Calculated properties

ordered ZnS$_{0.5}$Se$_{0.5}$ (P4/mmm) was studied in GGA-PBE (remark: doubtful), where its Fermi-surface average of v$_F$ equals 4.097 10⁵ m/s.

TlAuAsCl (P3m1) (at p = 4 GPa) was studied in DFT-LDA (remark: doubtful), where its Fermi-surface average of v$_F$ equals 2.827 10⁵ m/s.

Within rSCAN, ordered Hf$_{0.5}$Zr$_{0.5}$N (P$\bar{6}$m2) (fixed HfTiN$_2$ cell) (remark: doubtful) is found to have a Fermi-surface average of v$_F$ of 5.242 10⁵ m/s.

double hexagonal close-packed La (initial structure: P63/mmc) was studied in GGA-PBEsol (remark: doubtful), where its Fermi-surface average of v$_F$ equals 2.564 10⁵ m/s.

rock salt NbC (Fm$\bar{3}$m) was studied in GGA-PBEsol (remark: doubtful), where its Fermi-surface average of v$_F$ equals 8.205 10⁵ m/s.

Within GGA-PBEsol, AlGaNAs (R3m) (fixed GaAlNP cell) (remark: doubtful) is found to have a Fermi-surface average of v$_F$ of 6.101 10⁵ m/s.

L12 InAg$_3$ was studied in r²SCAN, where its Fermi-surface average of v$_F$ equals 12.65 10⁵ m/s, its shear modulus (VRH average) equals 23.20 GPa, its aggregate Young's modulus Y (VRH) equals 64.22 GPa, its elastic stiffness constant C$_{11}$ equals 105.1 GPa, its elastic stiffness constant C$_{12}$ equals 85.73 GPa and its elastic stiffness constant C$_{44}$ equals 41.10 GPa. Experiment gives InAg3 (alloy, P63/mmc) a Young's modulus of 82.3 GPa (303 K, nanoindentation).

Within RPBE+D3, GaLaLi$_2$ (Fm$\bar{3}$m) is found to have a Fermi-surface average of v$_F$ of 3.572 10⁵ m/s, a shear modulus (VRH average) of 21.67 GPa, an aggregate Young's modulus Y (VRH) of 54.05 GPa, an elastic stiffness constant C$_{11}$ of 62.85 GPa, an elastic stiffness constant C$_{12}$ of 21.93 GPa and an elastic stiffness constant C$_{44}$ of 22.53 GPa.

PdSnCu$_2$ (P$\bar{6}$m2) (fixed Cu$_2$SnBi cell) was studied in GGA-PBE (remark: doubtful), where its Fermi-surface average of v$_F$ equals 6.236 10⁵ m/s.

Within DFT-LDA, 4H-Ag (P63/mmc) (started as P63/mmc) (remark: doubtful) is found to have a Fermi-surface average of v$_F$ of 13.64 10⁵ m/s.

Within GGA-PBE, InS (P6$_3$mc) is found to have a Fermi-surface average of v$_F$ of 3.987 10⁵ m/s.

Within SCAN, SiGe (P63/mmc) is found to have a Fermi-surface average of v$_F$ of 12.08 10⁵ m/s.

PtCo (Pm$\bar{3}$m) (fixed CoFe cell) was studied in GGA-PBEsol (remark: doubtful), where its Fermi-surface average of v$_F$ equals 2.750 10⁵ m/s.

Within GGA-PBEsol, B2 AlIr (Pm$\bar{3}$m) (remark: doubtful) is found to have a Fermi-surface average of v$_F$ of 3.781 10⁵ m/s.

Within AM05, AuCu3-type ScIn3 (Pm-3m) (remark: doubtful) is found to have a Fermi-surface average of v$_F$ of 5.918 10⁵ m/s.

ZrLa$_2$Ba (P$\bar{6}$m2) was studied in GGA-PBEsol (remark: doubtful), where its Fermi-surface average of v$_F$ equals 2.447 10⁵ m/s.

Within DFT-LDA, InBP2 (P-6m2) is found to have a Fermi-surface average of v$_F$ of 3.124 10⁵ m/s.

Within LAK, InCuAg (R3m) is found to have a Fermi-surface average of v$_F$ of 11.20 10⁵ m/s.

ZrHfCSe (R3m) (+2.4% (0001) biaxial strain) was studied in WC (remark: doubtful), where its Fermi-surface average of v$_F$ equals 4.976 10⁵ m/s.

Within GGA-PBE, AlAgTe$_2$ (P$\bar{3}$m1) (+3% (0001) biaxial strain) is found to have a Fermi-surface average of v$_F$ of 3.748 10⁵ m/s, a ΔE vs. the undeformed cell of 10.18 meV per atom and a mean in-plane stress σ$_∥$ (positive = tensile) of 2.112 GPa.

NbWCN (P4/mmm) (fixed TiNbCN cell) was studied in GGA-PBEsol (remark: doubtful), where its Fermi-surface average of v$_F$ equals 6.239 10⁵ m/s.

Within GGA-PBEsol, simple cubic Bi (Pm$\bar{3}$m) (remark: doubtful) is found to have a Fermi-surface average of v$_F$ of 16.93 10⁵ m/s.

AgMo (Cmmm) was studied in GGA-PBE (remark: doubtful), where its Fermi-surface average of v$_F$ equals 5.050 10⁵ m/s.

ordered W$_{0.5}$Mo$_{0.5}$N (P3m1) was studied in r²SCAN (remark: doubtful), where its Fermi-surface average of v$_F$ equals 3.313 10⁵ m/s.